Sc2GeO5 (P-1); DFT-r2SCAN; volume 12.2 A^3/atom; vs observed: Sc2GeO5 (C2/c): volume = 12.69 Å³/atom (diffraction)
Pb9TiO11 (P4), (110) surface; r2SCAN+rVV10; surface energy γ 0.65 J/m2